First-principles data

| crystal | space group | case | functional | result | experimental value |
|---|---|---|---|---|---|
| antifluorite Na$_2$S | - | - | DFT (PBEsol) | a-axis length 6.498 Å; volumetric mass density 1.890 g/cm³; mean nearest-neighbour (NN) spacing 2.814 Å; average distance d$_{avg}$ from Na to the 4 nearest atoms 2.814 Å | a = 6.526 Å (antifluorite), density 1.86 g/cm³ (298 K) |
| HfNbCN | P3m1 | - | DFT (PBEsol) | a-axis length 3.103 Å; c 5.388 Å; volumetric mass density 10.99 g/cm³; mean nearest-neighbour (NN) spacing 2.221 Å | - |
| cubic CNb | - | at 5 GPa | DFT (PBEsol) | a-axis length 4.428 Å; volumetric mass density 8.029 g/cm³; mean nearest-neighbour (NN) spacing 2.214 Å; min. Nb–1NN distance 2.214 Å; distance from niobium to the furthest atom in its first coordination sphere 2.214 Å; volume strain ε$_V$ -1.499 % | CNb (Fm-3m) at ambient pressure: density 7.78 g/cm³ (theoretical density); CNb (fcc, Fm-3m) at ambient pressure: a = 4.47 Å (298 K) |
| rock-salt VC | Fm-3m | - | DFT (PBEsol) | a-axis length 4.119 Å; volumetric mass density 5.982 g/cm³; mean nearest-neighbour (NN) spacing 2.060 Å | a = 4.16 Å, density 5.65 g/cm³ (NaCl type) |
| ordered ZnS$_{0.5}$Te$_{0.5}$ | R3m | -1% uniaxial strain along [0001] | DFT (PBEsol) | a-axis length 4.055 Å; c 19.65 Å; volumetric mass density 5.169 g/cm³; mean nearest-neighbour (NN) spacing 2.393 Å; min. Zn–1NN distance 2.298 Å; distance from zinc to the furthest atom in its first coordination sphere 2.612 Å | - |
| C$_2$SiTi | R3m | -0.75% biaxial strain in the (0001) plane | DFT (PBEsol) | a-axis length 3.145 Å; c 16.05 Å; volumetric mass density 3.622 g/cm³; mean nearest-neighbour (NN) spacing 1.923 Å; min. C–1NN distance 1.900 Å; distance from carbon to the furthest atom in its first coordination sphere 2.071 Å | - |
| B2 AgSc | - | - | DFT (PBEsol) | a-axis length 3.382 Å; volumetric mass density 6.562 g/cm³; mean nearest-neighbour (NN) spacing 2.929 Å; min. Sc–1NN distance 2.929 Å; distance from scandium to the furthest atom in its first coordination sphere 2.929 Å | a = 3.412 Å (diffraction) |
| CdZn2S3 | I-4m2 | - | DFT (PBEsol) | a-axis length 3.879 Å; c 16.71 Å; volumetric mass density 4.481 g/cm³; mean nearest-neighbour (NN) spacing 2.360 Å | - |
| antifluorite Li2Se | Fm-3m | -2% biaxial strain in the (111) plane | DFT (PBEsol) | a-axis length 5.886 Å; volumetric mass density 3.026 g/cm³; mean nearest-neighbour (NN) spacing 2.537 Å; min. Li–1NN distance 2.537 Å; distance from lithium to the furthest atom in its first coordination sphere 2.583 Å; lattice strain perpendicular to the (111) planes 0.913 % | unstrained Li2Se (antifluorite, Fm-3m): a = 6.002 Å; unstrained Li2Se (fluorite, Fm-3m): density 2.83 g/cm³ (X-ray) |
| rhombohedral N$_3$Na | - | at 3 GPa | r2SCAN meta-GGA | a-axis length 3.432 Å; c 15.23 Å; volumetric mass density 2.085 g/cm³; mean nearest-neighbour (NN) spacing 1.483 Å; min. Na–1NN distance 2.405 Å; distance from sodium to the furthest atom in its first coordination sphere 2.405 Å | N3Na (F5_1 type, R-3m) at ambient pressure: a = 3.64, c = 15.2 Å; N3Na (F5_1, trigonal, R-3m) at ambient pressure: density 1.846 g/cm³ |
| monoclinic O$_2$Zr | - | at 3 GPa | DFT (PBEsol) | a-axis length 5.087 Å; unit-cell edge length b 5.216 Å; c 5.231 Å; volumetric mass density 5.972 g/cm³; mean nearest-neighbour (NN) spacing 2.076 Å; min. O–1NN distance 2.046 Å | O2Zr (P21/c): a = 5.148, b = 5.203, c = 5.316 Å (on the paper's own axes); O2Zr (baddeleyite, P21/c) at ambient pressure: density 5.89 g/cm³ (specific gravity) |
| cubic BaF2 | Fm-3m | at 5 GPa | DFT (PBEsol) | a-axis length 6.023 Å; volumetric mass density 5.329 g/cm³; mean nearest-neighbour (NN) spacing 2.608 Å; min. Ba–1NN distance 2.608 Å; distance from barium to the furthest atom in its first coordination sphere 2.608 Å; volume strain ε$_V$ -6.664 % | BaF2 (Fm-3m) at ambient pressure: density 4.88 g/cm³ (single crystal); BaF2 (cF12, Fm-3m) at ambient pressure: a = 6.2 Å |
| Ca$_2$IP | R$\bar{3}$m | -0.8% biaxial strain in the (11-20) plane | DFT (PBEsol) | a-axis length 4.227 Å; c 21.81 Å; volumetric mass density 3.491 g/cm³; mean nearest-neighbour (NN) spacing 2.933 Å; min. Ca–1NN distance 2.809 Å; distance from calcium to the furthest atom in its first coordination sphere 2.823 Å | unstrained Ca2IP (R-3m): a = 4.31, c = 22.19 Å (diffraction) |
| NaCl-type CsF | - | - | DFT (PBEsol) | a-axis length 5.957 Å; volumetric mass density 4.773 g/cm³; mean nearest-neighbour (NN) spacing 2.979 Å; average distance d$_{avg}$ from F to the 6 nearest atoms 2.979 Å | a = 6.01 Å (rock-salt, 298 K), density 4.627 g/cm³ (NaCl structure) |
| AsB$_2$Sb | P$\bar{4}$m2 | - | DFT (PBEsol) | a-axis length 3.531 Å; c 5.017 Å; volumetric mass density 5.794 g/cm³; mean nearest-neighbour (NN) spacing 2.138 Å; min. B–1NN distance 2.108 Å; distance from boron to the furthest atom in its first coordination sphere 2.227 Å | - |
| ordered AlP$_{0.25}$As$_{0.75}$ | R3m | - | DFT (PBEsol) | a-axis length 3.979 Å; c 39.00 Å; volumetric mass density 3.387 g/cm³; mean nearest-neighbour (NN) spacing 2.423 Å | - |